rev-vdW-DF2 gives Au2ZnGeTe4 (space group I-42m) a volume of 31.3 Å³/atom.
DFT (LDA) gives Co$_2$MoTa (space group #65) a volume of 12.7 Å³/atom.
PBE0-1/3 predicts that AlO$_4$Ta (space group #216) has a volume of 23.3 Å³/atom. In the lab, AlO4Ta (C2/m) shows a volume of 11.73 Å³/atom (diffraction).
DFT-r2SCAN predicts that Ca$_2$Sb$_2$Sr (space group #164) has a volume of 36.5 Å³/atom.
optB88-vdW gives AgAu$_2$Zn (space group #225) (at p = 16 GPa) a volume of 15.4 Å³/atom.
DFT-PBEsol predicts that ordered CaHf$_{0.5}$Zr$_{0.5}$N$_2$ (space group #10) has a volume of 12.9 Å³/atom.
DFT-r2SCAN predicts that CsGaGeSeS3 (space group P1) has a volume of 29.9 Å³/atom.
DFT-PBEsol gives CaPdGa2Sn (space group Fmm2) a volume of 20.8 Å³/atom.
DFT-PBEsol gives Ca$_2$CdPd$_2$ (space group #71) a volume of 22.0 Å³/atom.
r2SCAN+rVV10 predicts that MoO$_3$ (space group #113) has a volume of 14.0 Å³/atom. Experiment gives MoO3 (Pnma) a volume of 12.69 Å³/atom (diffraction).
DFT-PBEsol gives ordered Sc$_{0.75}$Al$_{0.25}$N (space group #221) (at p = 15 GPa) a volume of 9.9 Å³/atom.
DFT-r2SCAN gives PdSbSr (space group #194) a volume of 27.5 Å³/atom.
WC predicts that GaMgPt$_2$ (space group #139) has a volume of 14.9 Å³/atom.
DFT-PBEsol gives cubic BaFeO3 (space group Pm-3m) (at 1.5 GPa) a volume of 11.6 Å³/atom. As measured, BaFeO3 (R3m) at ambient pressure has a volume of 13.08 Å³/atom (293 K, diffraction).
SevenNet-l3i5 (machine-learned potential) predicts that LuPd$_2$Si$_2$ (space group #139) has a volume of 16.9 Å³/atom.
DFT-HSE06 predicts that double perovskite GeLa$_2$MgO$_6$ (at p = 10 GPa) has a volume of 11.1 Å³/atom.